First-principles data

| Crystal | Symmetry | Case | experiment | Theory | Remark | Result |
|---|---|---|---|---|---|---|
| Cr2Ir | Fd-3m | under biaxial strain of -0.5% in the (001) plane | - | r2SCAN | - | mean atomic volume 12.1 Å³/atom |
| Y3GaSe2 | C2/c | - | - | PBEsol | doubtful: it relaxed to a cell whose proportions differ from the given one's by over 8% | formation energy -1.49 eV per atom |
| Cu2SnSeS2 | Cc | - | - | r2SCANh | - | mean atomic volume 21.0 Å³/atom |
| MgBi2O4 | C2/m | 6 GPa | - | HSE06 | - | mean atomic volume 13.3 Å³/atom |
| Ba4HgPb2 | R-3m | - | - | PBEsol | - | formation energy -0.58 eV per atom |
| Lu3SnC | Pm-3m | - | - | HSE06 | - | density of electronic states g(E) within roughly 0.2 eV on either side of the Fermi level 0.337 states/eV per atom |
| La3Au3Sb4 | I-43d | - | smallest direct gap = 0.7 eV (polycrystal, optical reflectivity) | HSE06 | - | theoretical minimum direct energy gap 1.022 eV |
| thiourea phase I (CH4N2S) | - | - | - | rVV10 | - | mean atomic volume 10.7 Å³/atom |
| BeAg2SnSe4 | I-4 | - | - | MACE-MPA-0 (machine-learned potential) | - | G_VRH 16.36 GPa; Young's modulus (Voigt–Reuss–Hill average) 44.05 GPa; elastic constant C11 62.79 GPa; elastic constant C12 42.12 GPa; elastic constant C13 40.44 GPa; elastic constant C33 58.88 GPa |
| Mg2V2O7 | P-1 | under biaxial strain of -1.5% in the (001) plane | unstrained Mg2V2O7 (P-1): volume = 12.13 Å³/atom (diffraction) | PBEsol | - | mean atomic volume 11.9 Å³/atom |
| Na2ZnSiTe4 | I-4 | - | - | PET-OMat-S (machine-learned potential) | - | G_VRH 8.12 GPa; Young's modulus (Voigt–Reuss–Hill average) 21.69 GPa; elastic constant C11 45.48 GPa; elastic constant C12 15.83 GPa; elastic constant C13 18.96 GPa; elastic constant C33 19.79 GPa |
| V2Ag5 | I4/mmm | - | - | MACE-MPA-0 (machine-learned potential) | doubtful: it relaxed to a cell whose proportions differ from the given one's by over 8% | formation energy 0.14 eV per atom |
| Au4TeSeS6 | P1 | - | - | LAK | - | electron effective mass 0.96 m_e |
| CaIrO3-type MgSiO3 | - | +1.2% axial strain in the [100] direction | - | PBEsol | - | energy difference ΔE with respect to the unstrained lattice 1.917 meV/atom; axial stress under uniaxial loading (tensile positive) 6.640 GPa |
| Sr3Al3Si2SbO14 | P321 | - | - | r2SCAN | - | electron effective mass 0.49 m_e |
| SbAsTe3 | P1 | - | - | Hartree-Fock | doubtful: it includes the strain energy of another functional's geometry | energy difference ΔE with respect to the P21/m ordered configuration -70.37 meV/atom |